First-principles data

With HSE06+D3, we obtain for a 2D slab of boron monoselenide (two layers, turned 180°, Se over Se) an electron affinity of 2.71 eV.

Calculations on TaTiSi [P4/nbm] (2 + 2 superlattice) with PBEsol yield a formation energy of -0.69 eV per atom.

With PBEsol, we obtain for orthorhombic BaSrMgZnN [Pmmm] (1 + 1 superlattice) a volume of 24.9 Å³ per atom.

With PBEsol+DMFT, we obtain for L12 TiPd3 a largest lasting moment of a d shell in the paramagnet of 0.198 μB, a largest instantaneous moment of a d shell of 1.603 μB and a mass enhancement of the quasiparticles of 1.222.

Measurements on CuInS2 (I-42d) find a volume of 21.22 Å³/atom (diffraction). Calculations on roquesite (copper indium disulfide) with N12 yield a volume of 20.8 Å³ per atom.

Calculations on monoclinic MgMnMo2O8 [P2] (1 + 1 superlattice) with SevenNet-0 (machine-learned potential) yield a volume of 11.7 Å³ per atom.

Calculations on orthorhombic AlInSe2 [Pmmm] (3 + 3 superlattice) with r²SCAN yield a mean distance from Al to its 6 nearest neighbours of 2.657 Å.

Calculations on Pt2Mo-type VNi2 with optB86b-vdW yield a formation energy of -0.26 eV per atom.